Compound & Space group & Method & Remark & Formation enthalpy [eV per atom] & experimental value \\
\hline
Ba3Ca4O7 & Immm & optB88-vdW & doubtful: it includes the strain energy of another functional's geometry & -3.1 & - \\
hexagonal MoGe2 & P6222 & DFT-r2SCAN & - & -0.1 & - \\
Rb2TlI3 & Immm & DFT-r2SCAN & - & -1.5 & - \\
Ag2HgSnS2TeSe & Cm & optPBE-vdW & - & -0.2 & - \\
cubic Sr2ZnSeO6 & Fm-3m & PBEsol+D3(BJ) & - & -2.0 & - \\
orthorhombic ordered Ga0.5Al0.5P & Pmm2 & r²SCAN+D4 & - & -0.6 & - \\
tetragonal Rb4KAgTe2H2 & I4/mmm & PET-MAD-S 1.6 (machine-learned potential) & - & -0.7 & - \\
tetragonal Sr2Ca4GeO8 & I4/mmm & vdW-DF & doubtful: it includes the strain energy of another functional's geometry & -2.9 & - \\
chalcopyrite AgTlSe2 & - & DFT-HSE06 & - & -0.3 & - \\
hexagonal TaAuCo & P63/mmc & DFT-PBEsol & - & 0.0 & - \\
orthorhombic LaCeIr2Ga6 & Amm2 & LAK & doubtful: it includes the strain energy of another functional's geometry & -0.7 & - \\
triclinic TaNbW2Mo8 & P-1 & PET-OMAD-S (machine-learned potential) & - & -0.1 & - \\
Hf2PdN & R-3m & r²SCAN+rVV10 & - & -1.3 & - \\
monoclinic Mg2ZnN2 & C2/m & DFT-PBEsol & - & -0.5 & - \\
tetragonal LaPdGeP & P4/nmm & DFT-PBEsol & - & -1.0 & - \\
Cs2SiS3 & C2/m & PET-MAD-S 1.6 (machine-learned potential) & - & -1.4 & - \\
CuNi2Si & P4/mmm & r²SCAN-L & doubtful: it includes the strain energy of another functional's geometry & -0.3 & - \\
SrCuIrGe2 & I-4m2 & DFT-r2SCAN & - & -0.5 & - \\
orthorhombic Zn7Se6Te & Imm2 & DFT-r2SCAN & - & -0.8 & - \\
BaAg2AuZn & I4mm & DFT-HSE06 & doubtful: it includes the strain energy of another functional's geometry & -0.3 & - \\
monoclinic LaYTl2S4 & P2/m & DFT-r2SCAN & - & -1.8 & - \\
orthorhombic WRuIr2 & Ama2 & DFT-HSE06 & doubtful: it includes the strain energy of another functional's geometry & -0.4 & - \\
monoclinic In5P2As2Sb & Cm & DFT (LDA) & doubtful: it includes the strain energy of another functional's geometry & -0.2 & - \\
hexagonal YAg & P63/mmc & DFT-HSE06 & - & -0.1 & YAg (Pm-3m): formation enthalpy -53.6 kJ/mol \\
trigonal Sb5AlN3P3 & P3m1 & PET-OMat-S (machine-learned potential) & - & 0.2 & - \\
Y3AlSb4 & R3m & MS-PBEl & - & -0.5 & - \\
tetragonal ordered Cd0.25Zn0.75S & P-4m2 & PET-OMAD-S (machine-learned potential) & - & -0.8 & - \\
LaNiZnGe & R3m & DFT-PBEsol & - & -0.5 & - \\
tetragonal Au2ZnSiTe4 & I-4 & DFT-PBEsol & - & -0.1 & - \\
STe2 & Fmmm & r²SCAN+D3(BJ) & - & 0.2 & - \\
hexagonal BeZn2STe2 & P63mc & DFT-PBEsol & - & -0.5 & - \\
tetragonal Ta4Nb3 & I4/mmm & DFT-PBEsol & - & 0.0 & - \\